Computed values

AuCu2Zn [No. 123] by r²SCAN (remark: doubtful: two programs disagree under PBEsol) => c 3.717 Å
Ta2GaC MAX phase [No. 194], +2.4% axial strain in the [1-100] direction by r²SCAN => c 13.41 Å, D_calc 12.88 g/cc, average distance from each atom to its closest neighbor 2.332 Å, shortest bond length from Ta to its first coordination sphere 2.176 Å, distance from Ta to its farthest first-shell neighbor 2.199 Å, avg. transverse strain ε_T -0.663 %; vs expt.: unstrained Ta2GaC (P63/mmc): c = 13.57 Å (X-ray diffraction), density 13.01 g/cm³ (X-ray diffraction)
Rh2PdZn3 [No. 123], +0.5% (100) biaxial strain by r²SCAN => c 9.022 Å, D_calc 10.40 g/cc, average distance from each atom to its closest neighbor 2.585 Å, shortest bond length from Pd to its first coordination sphere 2.636 Å, distance from Pd to its farthest first-shell neighbor 2.636 Å, strain component in the direction normal to (100) -0.602 %
ordered Al0.5In0.5N [No. 115], +2% axial strain in the [100] direction by r²SCAN => c 4.656 Å, D_calc 5.467 g/cc, average distance from each atom to its closest neighbor 1.980 Å, shortest bond length from N to its first coordination sphere 1.920 Å, distance from N to its farthest first-shell neighbor 2.149 Å, avg. transverse strain ε_T -0.564 %
In4AlN5 [R3m], -3% uniaxial strain along [1-100] by r²SCAN => c 42.70 Å, D_calc 6.428 g/cc, average distance from each atom to its closest neighbor 2.062 Å, shortest bond length from N to its first coordination sphere 1.859 Å, distance from N to its farthest first-shell neighbor 2.188 Å, avg. transverse strain ε_T 0.949 %
chalcopyrite MgSiP2 [No. 122], +2% axial strain in the [100] direction by r²SCAN => c 10.04 Å, D_calc 2.274 g/cc, average distance from each atom to its closest neighbor 2.326 Å, shortest bond length from Si to its first coordination sphere 2.249 Å, distance from Si to its farthest first-shell neighbor 2.255 Å, avg. transverse strain ε_T -0.751 %; vs expt.: unstrained MgSiP2 (I-42d): a = 5.72, c = 10.11 Å; unstrained MgSiP2 (chalcopyrite, I-42d): density 2.29 g/cm³ (from lattice constants)
BaLaCoO4 [No. 107] by r²SCAN (remark: doubtful: two programs disagree under PBEsol) => c 13.91 Å
10H-SiC [No. 156], -0.5% (10-10) biaxial strain by r²SCAN => c 25.06 Å, D_calc 3.249 g/cc, average distance from each atom to its closest neighbor 1.879 Å, shortest bond length from Si to its first coordination sphere 1.878 Å, distance from Si to its farthest first-shell neighbor 1.886 Å, strain component in the direction normal to (10-10) 0.154 %; vs expt.: unstrained SiC (10H, P3m1): a = 3.08, c = 25.18 Å; unstrained SiC (α, P63mc): density 3.17 g/cm³ (ceramic, sintered with B and Al additions, about 99% dense)